DFT results

| Crystal | Symmetry | System | experiment | Theory | Remark | Result |
|---|---|---|---|---|---|---|
| rhombohedral Fe$_5$Ge$_2$ | R-3m, rhombohedral | - | - | r²SCAN | - | formation energy per atom 0.01 eV atom⁻¹ |
| LiAlGeTe4 | I-4 | neutral Te vacancy | - | r²SCAN+rVV10 | - | M$_{tot}$(with vacancy) − M$_{tot}$(pristine) 0.00 μB |
| triclinic Cs$_3$PbCu$_4$(SO$_4$)$_8$ | P1, triclinic | - | - | r²SCAN+U | the magnetic order is undecided | magnetization M 0.06 Bohr magnetons per atom |
| tetragonal Ta$_5$W$_4$ | I4/mmm, tetragonal | (110) facet | - | r²SCAN | - | surface energy per unit area 2.92 J m-2 |
| triclinic MnIn$_{24}$Si$_{11}$S$_{36}$ | P1, triclinic | - | - | r²SCAN+rVV10 | the magnetic order is undecided | largest site-resolved magnetic moment 4.15 μB; μ$_{0M}$ 0.03 T; energy advantage of parallel spin alignment over the best alternative arrangement 0.0 meV per magnetic atom |
| rhombohedral Ba$_4$IrO$_6$ | R-3c, rhombohedral | (11-20) facet | - | the study of adsorption in HSE06 (starting from r²SCAN's structures) | - | ΔE_H* (HSE06) -1.10 eV |
| chalcopyrite BeSiAs$_2$ | I-42d, tetragonal | - | - | HSE | - | p-type Fermi surface complexity factor calculated with the HSE06 hybrid functional 1.8; HSE06 hole effective mass along the lightest direction 0.38 m_0; largest principal hole effective mass (HSE06) 0.39 m_0; minimum vertical separation between the two highest valence bands near the VBM (HSE06) 0.01 eV; assured hole Fermi surface complexity factor (HSE06) 1.8; assured hole DOS mass m$_{dh}$ calculated with the HSE06 hybrid functional 0.56 m_0 |
| monoclinic AlNbO4 | C2/m | - | - | r²SCAN | - | volume 11.8 Å³/atom |
| monoclinic Ir$_3$Si$_5$ | P2$_1$/c, monoclinic | - | band gap 1.2 eV (direct, optical) | HSE | - | calculated minimum direct band gap 1.52 eV; calculated band-gap energy (incl. SOC) 1.43 eV |
| hexagonal Zr$_4$CdC$_3$ | P6$_3$/mmc, hexagonal | - | - | r²SCAN | - | B$_0$ 147 GPa |
| rhombohedral Ca$_3$Bi$_2$Te$_6$ | R-3m, rhombohedral | - | - | r²SCAN | - | volume 34.5 Å³/atom |
| orthorhombic PdGeTe | Pca2$_1$, orthorhombic | - | - | r²SCAN | - | volume 21.2 Å³/atom |
| Hf3Te | P4/nmm | - | - | r²SCAN+rVV10 | - | surface energy of the most stable facet and termination 0.24 J m-2; Φ (lowest-energy face, lowest-energy termination) 4.08 eV |
| tetragonal CeCoIn$_5$ | P4/mmm, tetragonal | - | bulk modulus 78.2 GPa (tetragonal HoCoGa5 type, powder, 295 K, high-pressure x-ray diffraction) | r²SCAN | - | B$_0$ 65 GPa |
| triclinic Ni$_6$O$_7$ | P-1, triclinic | (-121) facet | - | RPBE | - | adsorption energy of atomic oxygen at the GGA-RPBE level 2.00 eV |
| cubic In$_7$Ga$_{24}$ZrN$_{32}$ | P-43m, cubic | - | - | r²SCANh | - | formation energy per atom -0.51 eV atom⁻¹ |
| HP-Bi2O3 | P31c | - | Bi2O3 (bismite, P21/c): density 9 g/cm³; Bi2O3 (monoclinic, P21/c): cohesive energy 3.573 eV per atom (0 K) | r²SCAN+rVV10 | - | mass density 9.99 g/cm³; formation energy ΔE$_{cp}$ relative to the most competing phases 27 meV per atom; atomization energy per atom 4.05 eV atom⁻¹ |
| tetragonal ZrAuGa$_2$ | P4/mmm, tetragonal | (110) facet | - | GGA-PBEsol | - | WF 4.03 eV |
| c-BP | - | Si$_{P}$ | - | r²SCAN, against HSE06's band edges | - | deepest defect level measured from the nearest band edge 0.21 eV; dopant acceptor ionisation energy from the valence-band edge 0.21 eV |
| NiV2Te2O10 | P-1 | - | - | r²SCAN+U | - | largest site-resolved magnetic moment 1.69 μB; μ$_{0M}$ 0.00 T; energy advantage of parallel spin alignment over the best alternative arrangement -3 meV per magnetic atom |
| tetragonal Pt$_5$AgSi | P4/mmm, tetragonal | (001) facet | - | GGA-PBEsol | - | surface energy per unit area 1.74 J m-2 |
| Hg15Cd16NiO16Se16 | P1 | - | - | r²SCAN | - | B$_0$ 62 GPa |
| tetragonal Cu$_7$CdIn$_8$Te$_{16}$ | I-4, tetragonal | (101) facet | - | r²SCAN | - | surface energy per unit area 0.26 J m-2 |
| triclinic ordered GeTe$_{0.875}$S$_{0.125}$ | P-1, triclinic | - | - | r²SCAN+D4 | - | elastic shear modulus 14 GPa; Young modulus 35 GPa |